DFT results

According to HSE06@PBE, Li9P2N (R-3m) has a calculated direct band gap of 2.225 eV.
At the rigid-ion Morse (force field) level, rutile SnO2 (P42/mnm) shows a V/N of 12.0 A^3/atom. Measurements on it find a volume of 11.92 Å³/atom (diffraction).
At the PW91 level, α-Ti (P63/mmc) (+2.4% biaxial strain in the (0001) plane) shows a V/N of 17.7 A^3/atom. As measured, unstrained Ti (P63/mmc) has a volume of 17.64 Å³/atom (diffraction).
At the PET-OMAD-S (machine-learned potential) level, monoclinic In<sub>2</sub>AlAs<sub>3</sub> (Cc) (+2% biaxial strain in the (010) plane) shows a V/N of 27.0 A^3/atom.